Measurements on unstrained Sc2Si2O7 (C2/m) find a refractive index of 1.785 (at 589 nm, middle principal value). pyrochlore Sc$_2$Si$_2$O$_7$ (space group Fd$\bar{3}$m, no. 227) ((111) plane strained biaxially by -1%) was studied in r2SCAN+D3(BJ)-ATM, where its lowest zone-center optical phonon frequency (negative if imaginary) equals 21.96 cm⁻¹, its average high-frequency dielectric constant equals 4.097, its direction-averaged n(0) equals 2.024 and its birefringence n$_∥$ − n$_⊥$ relative to the optic axis equals 0.002.
TaRh$_2$B$_4$ (space group Immm, no. 71) (+1.5% uniaxial deformation along [001]) was studied in r2SCAN, where its electronic density of states near the Fermi level (within about 0.2 eV) equals 0.210 states/eV per atom, its strain energy per atom equals 2.889 meV atom⁻¹ and its σ (uniaxial, tension positive) equals 6.497 GPa.
Within PBEsol, Ga$_2$NAs (space group P$\bar{4}$m2, no. 115) is found to have an average volume per atom of 16.3 Å³/atom.
When CaSi2O5 (P-1) is measured, the formation enthalpy is -2483 kJ/mol (by high-temperature oxide melt calorimetry). monoclinic CaSi$_2$O$_5$ was studied in TM (remark: doubtful: it includes the strain energy of another functional's geometry), where its heat of formation equals -3.00 eV/atom.
Ca2Y4SO7 (space group R3m) was studied in DSH, where its calculated bandgap energy equals 6.03 eV.
Cs2BaMnBr6 (space group P-3m1) was studied in PBEsol, where its B$_0$ equals 9 GPa.
Within AM05, Mo$_3$Zn (space group Pm$\bar{3}$n, no. 223) is found to have an average volume per atom of 14.7 Å³/atom.
Within PBEsol, ordered Ga$_{0.5}$Al$_{0.5}$As$_{0.5}$P$_{0.25}$Sb$_{0.25}$ (space group P2, no. 3) is found to have a lowest zone-center optical phonon frequency (negative if imaginary) of 66.81 cm⁻¹.
Within rVV10, Li$_2$MgBr$_4$ (space group Cmmm, no. 65) (shear strain of +2.25% between the [100] and [001] directions) (remark: without LO-TO splitting) is found to have a maximum zone-center phonon frequency (no LO-TO splitting) of 337 cm⁻¹.
Within PBEsol, ordered Mg$_{0.75}$Zn$_{0.25}$O (space group P3m1, no. 156) is found to have a calculated E$_g$ (direct) of 2.074 eV.
Within MACE-MPA-0 (machine-learned potential), HfZr3Pt2N2 (space group P3m1) is found to have a Hill-averaged shear modulus G$_H$ of 53.10 GPa, an E$_{VRH}$ of 143.3 GPa, a stiffness matrix element C11 of 219.3 GPa, a stiffness matrix element C12 of 112.8 GPa, a stiffness matrix element C13 of 134.7 GPa and a stiffness matrix element C33 of 223.1 GPa.
BePb$_3$STe$_3$ (space group R3m, no. 160) was studied in LDA, where its heat of formation equals -0.24 eV/atom.
Sc$_3$Si (space group P6$_3$/mmc, no. 194) was studied in MVS, where its electronic density of states near the Fermi level (within about 0.2 eV) equals 1.289 states/eV per atom.
Within PBEsol, Ga3Al4As7 (space group I-4m2) (remark: doubtful) is found to have a static dielectric constant κ of 13.1.
Within B3PW91, CaHgF$_4$ (space group P4/mmm, no. 123) (remark: doubtful: it includes the strain energy of another functional's geometry) is found to have an enthalpy of mixing ΔH$_{mix}$ from the Fm$\bar{3}$m end members CaF$_2$ and HgF$_2$ of -0.320 meV atom⁻¹.
ScNi$_4$Ga (space group F$\bar{4}$3m, no. 216) was studied in WC, where its average volume per atom equals 12.5 Å³/atom.
Within HSE06, CaCd$_2$ZnTe$_4$ (space group R3m, no. 160) is found to have a calculated E$_g$ (direct) of 1.815 eV.
In experiments on Na2Se (Fm-3m), a = 6.809 Å (antifluorite) and the density is 2.62 g/cm³ (298 K). Within PBEsol, antifluorite Na2Se (space group Fm-3m) is found to have a lattice constant a of 6.762 Å, a theoretical density of 2.684 g/cm³, an average nearest-neighbor distance ⟨d$_{NN}$⟩ of 2.928 Å and an average distance from Se to its 8 nearest neighbors of 2.928 Å.
Ag2HgGeTeS3 (space group Cm) was studied in PBEsol, where its calculated bandgap energy equals 0.00 eV.
Y$_2$ZnGa$_3$Al$_4$ (space group P$\bar{4}$m2, no. 115) was studied in r2SCAN, where its average volume per atom equals 18.9 Å³/atom.
AuAs (space group Imma, no. 74) was studied in HSE06, where its calculated bandgap energy equals 0.00 eV.
In the lab, WTe2 (1T' monolayer, Pmn21) shows a band gap of 0.06 eV (monolayer, film, doped, ARPES). Within LDA, 2H-WTe$_2$ (-1% uniaxial deformation along [0001]) is found to have a calculated bandgap energy of 0.81 eV.
Li$_2$AuI (space group Fm$\bar{3}$m, no. 225) was studied in rSCAN, where its heat of formation equals -0.64 eV/atom.
MgLi2SiSe4 (space group Pmn21) was studied in HSE06 (remark: without LO-TO splitting), where its maximum zone-center phonon frequency (no LO-TO splitting) equals 450 cm⁻¹.